DFT results

compound, symmetry, expt., theory, ΔEf [eV atom⁻¹]
tetragonal Sn4Pt3NiBa2, "P-4m2, #115", -, r2SCAN, -0.74
Ti5In3, Cmmm, -, r2SCAN, -0.21
monoclinic Au2Tl2P2Se6, "C2/m, #12", -, r2SCAN+rVV10, -0.25
orthorhombic NaOH·4H2O, "P212121, #19", -, r2SCAN+rVV10, -1.17
monoclinic Sr2C2O6Cl, "C2/m, #12", -, r2SCAN, -2.17
tetragonal AgPd9Mg2, "P4/mmm, #123", -, r2SCAN, -0.32
C4H16N2O8S2Zn, C2/m, -, r2SCAN+rVV10, -0.73
SrLa2Ag2, P4/mbm, -, r2SCAN, -0.15
Sc5Ti, Cmmm, -, r2SCAN, 0.11
Gd2Be2GeO7, P-421m, -, r2SCAN, -3.08
cubic HfCo2Ge, "Fm-3m, #225", -, r2SCAN, -0.43
Y6IrGe2, P-62m, -, r2SCAN, -0.75
rhombohedral InAc3Rb4O8, "R-3m, #166", -, r2SCAN, -2.42
double half-Heusler InNi2Ti2Sb, -, -, r2SCAN, -0.55
orthorhombic Zn2PdLa, "Cmcm, #63", -, r2SCAN, -0.62
hexagonal PdMgSm, "P-62m, #189", -, r2SCAN, -0.68
triclinic VCl4, "P-1, #2", -, r2SCAN+U+rVV10, -1.21
tetragonal NiZrGeAs, "P4/nmm, #129", -, r2SCAN, -0.74
tetragonal In3PdLa4, "P4/mmm, #123", -, r2SCAN, -0.66
rhombohedral Zr4CaSe8, "R-3m, #166", -, r2SCAN+rVV10, -1.69
rhombohedral PuIClF, "R3m, #160", -, r2SCAN+rVV10, -2.71
Ti2N, R-3m, Ti2N (P42/mnm): formation enthalpy -397.4 kJ/mol (handbook value quoted as experimental), r2SCAN, -1.38
Ag2NpO4, C2/m, -, r2SCAN+U, -1.74
monoclinic Pt2NiMg8, "C2/m, #12", -, r2SCAN, -0.42